HfSiC₂ [P3m1] / DFT-r2SCAN / bulk modulus 174 GPa
NiCuAl₄ [P4/mmm] / SevenNet-l3i5 (machine-learned potential) / bulk modulus 110 GPa
PtZn [P4/mmm], on the lattice of NiZn / DFT-PBE / bulk modulus 427 GPa
alpha-tungsten trioxide [P4/nmm] / DFT-PBEsol / bulk modulus 188 GPa; vs expt.: WO3 (P21/c): bulk modulus 27 GPa
cubic CaZrO3 [Pm-3m] / MACE-MPA-0+D3(BJ) (machine-learned potential) / bulk modulus 168 GPa; vs expt.: CaZrO3 (Pnma): bulk modulus 154 GPa
fcc iridium [Fm3̄m] / PET-OMat-S (machine-learned potential) / bulk modulus 334 GPa; vs expt.: bulk modulus 355 GPa
InFe3O6 [R3] / PET-OMat-S (machine-learned potential) / bulk modulus 172 GPa
Bi₅Sb₃Te₁₂ [Pm] / GFN1-xTB (tight binding) (remark: doubtful: it relaxed to a cell whose proportions differ from the given one's by over 8%) / bulk modulus 59 GPa
Heusler VFe₂Si, on the lattice of MnFe2Si / DFT-PBEsol / bulk modulus 296 GPa
TiNb2CN2 [P-3m1] / PET-OMat-S (machine-learned potential) / bulk modulus 267 GPa
Ga₄TeSeS₂ [P3m1] / DFT (LDA) / bulk modulus 38 GPa
AlB₂PAs₂ [P3m1] / MACE-MPA-0 (machine-learned potential) / bulk modulus 87 GPa
ordered Ge₀.₈₇₅Si₀.₁₂₅ [P3m1] / GFN1-xTB (tight binding) / bulk modulus 70 GPa
NbRuMo [P3m1] / MACE-MPA-0 (machine-learned potential) / bulk modulus 264 GPa
Ga₂AlN₂Sb [P3m1] / MACE-MPA-0 (machine-learned potential) / bulk modulus 66 GPa
In₂GaP₂As [P3m1] / DFT-PBEsol / bulk modulus 66 GPa
Li₂BiPF₁₂ [P1̄] / PET-MAD-S 1.6 (machine-learned potential) / bulk modulus 19 GPa
Li₂PtH₄ [I4/mmm] / DFT-PBE / bulk modulus 30 GPa
Co8CN [Fm-3m] / MACE-MPA-0 (machine-learned potential) / bulk modulus 200 GPa
K₂InGaSe₄ [I4̄2m] / MACE-MPA-0 (machine-learned potential) / bulk modulus 18 GPa
InGaSe₃ [P6₃/mmc] / PET-OMAD-S (machine-learned potential) / bulk modulus 61 GPa
Ga4SbP3 [P-43m] / PET-OMAD-S (machine-learned potential) / bulk modulus 69 GPa
bcc molybdenum / DFT-PBE / bulk modulus 259 GPa; vs expt.: bulk modulus 259.77 GPa (cubic, 298 K)
ScIn₂N₃ [P3m1] / DFT-PBEsol / bulk modulus 139 GPa